First-principles data

Within optB88-vdW, NbB<sub>2</sub> (space group Cmmm) is found to have a volume per atom of 9.3 Å³ per atom.
Experiment gives AgIn2 (I4/mcm) a volume of 22.17 Å³/atom (diffraction). Within r2SCAN, CuAl2-type AgIn<sub>2</sub> is found to have a volume per atom of 22.4 Å³ per atom.
NiPt3Si4 (space group Pm) was studied in PBEsol, where its volume per atom equals 14.1 Å³ per atom.
Ca<sub>2</sub>PbTiO<sub>6</sub> (space group I4/m) was studied in MACE-MPA-0 (machine-learned potential), where its volume per atom equals 13.0 Å³ per atom.
Within rev-vdW-DF2, As<sub>2</sub>S<sub>2</sub>Te (space group I4<sub>1</sub>md) is found to have a volume per atom of 25.8 Å³ per atom.
Within PET-MAD-S 1.6 (machine-learned potential), MgCdHg<sub>2</sub>Te<sub>4</sub> (space group Pmm2) is found to have a volume per atom of 35.0 Å³ per atom.
Within PBEsol, Ta<sub>2</sub>NbC<sub>3</sub> (space group P-3m1) is found to have a volume per atom of 11.0 Å³ per atom.
Measurements on CdO (Fm-3m) find a volume of 12.94 Å³/atom (diffraction). Within CHGNet 0.3.0 (machine-learned potential), wurtzite CdO is found to have a volume per atom of 17.1 Å³ per atom.
Pd<sub>4</sub>Se<sub>5</sub>S<sub>3</sub> (space group R3) was studied in SevenNet-0 (machine-learned potential), where its volume per atom equals 19.1 Å³ per atom.
InAl<sub>5</sub>N<sub>3</sub>P<sub>3</sub> (space group P1) was studied in SevenNet-0 (machine-learned potential), where its volume per atom equals 15.8 Å³ per atom.
Within SevenNet-0 (machine-learned potential), RhCu (space group P-6m2) is found to have a volume per atom of 13.4 Å³ per atom.
Within r2SCAN, Ti<sub>2</sub>GeSi<sub>3</sub> (space group C2) is found to have a volume per atom of 14.4 Å³ per atom.